Computed values

K3NaRu2O8 (P-3m1) was studied in DFT (r2SCAN), where its cell volume per atom equals 16.5 Å³ per atom.

CaLaY3Si3O13 (No. 173) was studied in DFT (r2SCAN), where its cell volume per atom equals 12.5 Å³ per atom.

Tl2CuAu3Se3 (No. 13) was studied in r²SCAN+rVV10, where its cell volume per atom equals 24.0 Å³ per atom.

KBiS2 (Fd-3m) was studied in DFT (r2SCAN), where its cell volume per atom equals 27.0 Å³ per atom. Experiment gives KBiS2 (R-3m) a volume of 27.18 Å³/atom (293 K, diffraction).

Within hybrid DFT (HSE06), LiLaTa2O7 (No. 119) is found to have a cell volume per atom of 13.6 Å³ per atom.

MnPd5P (No. 123) was studied in DFT (r2SCAN), where its cell volume per atom equals 14.9 Å³ per atom.

Yb2Pt3 (No. 64) was studied in DFT (r2SCAN), where its cell volume per atom equals 20.5 Å³ per atom.

Within DFT (PBE), Te2O5 (P21) is found to have a cell volume per atom of 15.2 Å³ per atom. Measurements on it find a volume of 13.85 Å³/atom (diffraction).

Within r²SCAN+rVV10, Sc2ZrAs2Se2 (No. 11) is found to have a cell volume per atom of 22.9 Å³ per atom.

Rb2AgVS4 (No. 70) was studied in DFT (r2SCAN), where its cell volume per atom equals 28.6 Å³ per atom. Measurements on it find a volume of 28.16 Å³/atom (diffraction).

Within DFT (r2SCAN), IrVO4 (No. 109) is found to have a cell volume per atom of 10.3 Å³ per atom.

Within DFT (r2SCAN), D023 MgAg3 is found to have a cell volume per atom of 17.4 Å³ per atom. Measurements on MgAg3 (Pm-3m) find a volume of 17.34 Å³/atom (diffraction).